Ti$_4$CuAl (space group No. 123), +0.75% biaxial strain in the (110) plane | EAM (force field) | V/N 16.9 A^3/atom
SnZrGe2O8 (space group P-42m) | MACE-MPA-0 (machine-learned potential) | V/N 11.0 A^3/atom
post-perovskite MgGeO3 (space group Cmcm), +1% biaxial strain in the (100) plane | DFT-r2SCAN | V/N 9.3 A^3/atom; vs measured: unstrained MgGeO3 (C2/c): volume 10.88 Å³/atom (293 K, diffraction)
B$_6$As$_5$Sb (space group No. 6) | MACE-MPA-0+D3(BJ) (machine-learned potential) | V/N 14.3 A^3/atom